First-principles data

DFT-PBEsol gives molybdenum monophosphide (space group #194) (ε_biax = +2% in the (0001) plane) an electronic DOS g(EF) of 0.422 states/eV per atom, an average vF of 5.954 10⁵ m/s, a strain energy of 12.89 meV/atom and an average in-plane stress (tensile positive) of 6.979 GPa.

PW91 gives CoNiGeSi (space group #4) (ε_biax = -1% in the (100) plane) an electronic DOS g(EF) of 0.480 states/eV per atom.

DFT (r2SCAN) gives Zr2SiGe (space group Pmmm) (on the lattice of Ti2SiGe) (remark: doubtful) an electronic DOS g(EF) of 0.344 states/eV per atom.

DFT-PBEsol predicts that TiCoCu₂ (space group #99) (at 3 GPa) has an electronic DOS g(EF) of 0.462 states/eV per atom.

DFT-PBE gives ZrTa (space group #65) an electronic DOS g(EF) of 1.682 states/eV per atom and an average vF of 4.170 10⁵ m/s.

DFT (LDA) gives Te (space group Pm-3m) (-3.6% biaxial strain in the (001) plane, other dimensions held) (remark: doubtful) an electronic DOS g(EF) of 0.532 states/eV per atom.

DFT-PBEsol gives scandium mononitride (space group #225) (at 9 GPa) an electronic DOS g(EF) of 0.030 states/eV per atom.

DFT-PBE gives digallium triselenide (space group #167) (at 0.5 GPa) an electronic DOS g(EF) of 0.025 states/eV per atom.

DFT (r2SCAN) predicts that C15 TiCo₂ (space group #227) (uniaxially strained by +3% along [001]) has an electronic DOS g(EF) of 1.435 states/eV per atom.

DFT-PBEsol predicts that rock-salt ZrN (space group Fm-3m) (+2% uniaxial strain along [001]) has an electronic DOS g(EF) of 0.335 states/eV per atom, an average vF of 10.10 10⁵ m/s, a strain energy of 7.136 meV/atom and a σ (uniaxial, tension positive) of 9.722 GPa.

DFT (LDA) predicts that argentous oxide (space group #164) (using the Ag₂F cell parameters) has an electronic DOS g(EF) of 1.105 states/eV per atom and an average vF of 1.958 10⁵ m/s.

DFT (LDA) predicts that SrCuNiAs₂ (space group #119) (uniaxially strained by +3% along [100]) has an electronic DOS g(EF) of 0.345 states/eV per atom.

In the lab, CrN (Fm-3m) shows an ordered moment of 2.4 μB (for Cr, in the orthorhombic phase below the Néel point, by neutron diffraction). PW91 predicts that B1 chromium mononitride (remark: not the ground state) has an electronic DOS g(EF) of 1.242 states/eV per atom, an average vF of 1.930 10⁵ m/s, a DOS spin polarization near EF of 81.86 % and a largest local magnetic moment (spin contribution) of 2.592 μ_B.

DFT-PBE predicts that TiNbO₄ (space group #119) (at 7.5 GPa) has an electronic DOS g(EF) of 0.649 states/eV per atom.

SCAN gives VNbO₄ (space group #65) an electronic DOS g(EF) of 0.395 states/eV per atom, a DOS spin polarization near EF of 80.29 % and a largest local magnetic moment (spin contribution) of 1.642 μ_B.

vdW-DF2 predicts that TiVO4 (space group Cmmm) has an electronic DOS g(EF) of 0.559 states/eV per atom, a DOS spin polarization near EF of 100 % and a largest local magnetic moment (spin contribution) of 0.989 μ_B.